Calculated properties

* TaNiPt (space group No. 38), 1 + 1 superlattice: EAM (force field) Debye temperature (elastic) 206.4 K
* CdZn<sub>2</sub>SeTe<sub>2</sub> (space group No. 21): DFT-PBEsol ΔE<sub>f</sub> -0.33 eV per atom
* Hf<sub>4</sub>In (space group No. 71): PET-OMat-S (machine-learned potential) ΔE<sub>f</sub> -0.08 eV per atom
* CrMoP<sub>2</sub> (space group No. 187), 2 + 2 superlattice: MACE-MPA-0 (machine-learned potential) atomic volume 13.5 Å^3/atom
* Mn<sub>2</sub>Ga<sub>2</sub>Se<sub>5</sub>, freestanding sheet, two layers, parallel, Se over Ga: r2SCAN+rVV10 density of electronic states g(E) within roughly 0.2 eV on either side of the Fermi level 0.058 states/eV per atom, maximum local spin moment 4.524 μ_B, binding energy per unit area between the two layers 0.261 J m⁻²
* Fe<sub>2</sub>PtPdSi<sub>2</sub> (space group No. 99): PBEsol+SOC density of electronic states g(E) within roughly 0.4 eV on either side of the Fermi level 0.680 states/eV per atom, maximum local spin moment 1.773 μ_B, magnitude of the largest atomic orbital magnetic moment 0.046 μ_B
* TiWMoCo (space group Imm2): DFT-HSE06 density of electronic states g(E) within roughly 0.4 eV on either side of the Fermi level 0.565 states/eV per atom, spin polarization near the Fermi level 20.36 %, maximum local spin moment 1.937 μ_B
* SrCaVO<sub>3</sub> (space group No. 13), 2 + 2 superlattice: DFT-PBEsol (remark: not the ground state) maximum local spin moment 2.206 μ_B
* Sr2LiCuP2 (space group Pmm2), 1 + 1 superlattice: DFT-HSE06 ΔE<sub>f</sub> -0.95 eV per atom
* MnRu2Sb (space group P4/mmm): AM05 density of electronic states g(E) within roughly 0.4 eV on either side of the Fermi level 0.598 states/eV per atom, spin polarization near the Fermi level 63.19 %, maximum local spin moment 3.521 μ_B [experiment: MnRu2Sb (Fm-3m): ordered moment 4.4 μB (for Mn, neutron diffraction)]
* MnFeW<sub>2</sub>P<sub>4</sub> (space group No. 164), 1 + 1 superlattice: DFT-PBEsol magnetic moment per atom 0.20 μB per atom
* Ag<sub>2</sub>SiTeSe<sub>2</sub> (space group No. 36): DFT-PBEsol (remark: doubtful) hole effective mass (harmonic mean over directions) 0.526 m_e
* BaSrGaNbO6 (space group R-3m), 2 + 2 superlattice: DFT-HSE06 (remark: doubtful) hole effective mass (harmonic mean over directions) 1.226 m_e
* InBAl<sub>4</sub>P<sub>2</sub>Sb<sub>4</sub> (space group No. 25), 1 + 1 superlattice: HISS calculated band gap E<sub>g</sub> 0.55 eV
* AlAg (space group No. 187), 1 + 1 superlattice: HISS Debye temperature (elastic) 328.1 K
* Zr<sub>3</sub>Ti<sub>3</sub>CN<sub>2</sub> (space group No. 162), 2 + 2 superlattice: HISS (remark: doubtful: the cells may be in different spin or electronic states, so their differences needn't come from the stated change) magnetic moment per atom 0.06 μB per atom
* Hf4GaGe (space group P4/mbm), 2 + 2 superlattice: rMS-RPBEl (remark: doubtful) density of electronic states g(E) within roughly 0.4 eV on either side of the Fermi level 0.719 states/eV per atom
* Y<sub>2</sub>Ir<sub>3</sub>Ga (space group No. 166): LDA+U density of electronic states g(E) within roughly 0.4 eV on either side of the Fermi level 0.614 states/eV per atom
* YPtPdIn (space group P63mc): MACE-MPA-0 (machine-learned potential) elastic modulus C<sub>44</sub> 35.15 GPa, Poisson's ratio (Hill) 0.334, polycrystalline P-wave velocity 3.917 km/s, polycrystalline shear wave velocity 1.954 km/s, Debye temperature (elastic) 237.2 K
* Pb<sub>3</sub>SeSI<sub>2</sub> (space group No. 10), 2 + 2 superlattice: DFT-r2SCAN hole effective mass (harmonic mean over directions) 0.459 m_e
* Cr<sub>3</sub>Ge (space group No. 194): DFT-r2SCAN atomic volume 12.1 Å^3/atom
* MgAs2 (space group I4122): DFT-PBEsol (remark: doubtful) static dielectric constant κ 16.2
* Cu3Ag3Al2 (space group Pmm2), 1 + 1 superlattice: OFR2 (remark: doubtful: it includes the strain energy of another functional's geometry) ΔE<sub>f</sub> -0.05 eV per atom
* BeHgGe<sub>2</sub>As<sub>4</sub> (space group No. 82): DFT-r2SCAN average electron effective mass 0.04 m_e
* TaN (space group P63/mmc): DFT-r2SCAN atomic volume 10.6 Å^3/atom [experiment: volume 9.89 Å³/atom (diffraction)]
* tetragonal Mn2CoRhZn4 (space group P4/mmm, no. 123), m/n superlattice, m = 1, n = 1: AM05 magnetic moment per atom 1.02 μB per atom
* TaIr<sub>5</sub> (space group No. 65): DFT-r2SCAN density of electronic states g(E) within roughly 0.4 eV on either side of the Fermi level 0.617 states/eV per atom
* cubic perovskite BaNbO<sub>3</sub>: DFT-r2SCAN lattice parameter a 4.099 Å, theoretical density 6.707 g/cc, ⟨d<sub>NN</sub>⟩ 2.219 Å, average distance between Nb and its 6 nearest neighbours 2.050 Å [experiment: a = 4.085 Å (perovskite, first of two samples, powder diffraction)]
* SnSiO4 (space group I-4m2): SevenNet-l3i5 (machine-learned potential) ΔE<sub>f</sub> -1.90 eV per atom
* MoWAg2CuAl3 (space group Pm), 2 + 2 superlattice: DFT-r2SCAN theoretical density 8.771 g/cc, ⟨d<sub>NN</sub>⟩ 2.684 Å, lattice parameter a 7.618 Å, lattice constant b 3.805 Å, lattice parameter c 8.361 Å, interaxial angle β in the conventional cell 90.00 °
* SrMg2SnGe (space group P4/mmm), 2 + 2 superlattice: PET-OMat-S (machine-learned potential) shear modulus (VRH average) 21.86 GPa, E<sub>Hill</sub> 55.43 GPa, Poisson's ratio (Hill) 0.268, polycrystalline P-wave velocity 4.075 km/s, polycrystalline shear wave velocity 2.295 km/s, Debye temperature (elastic) 255.9 K
* α-PbO2-type SnO<sub>2</sub> (space group No. 60): r2SCANh optical transition energy (median) 10.69 eV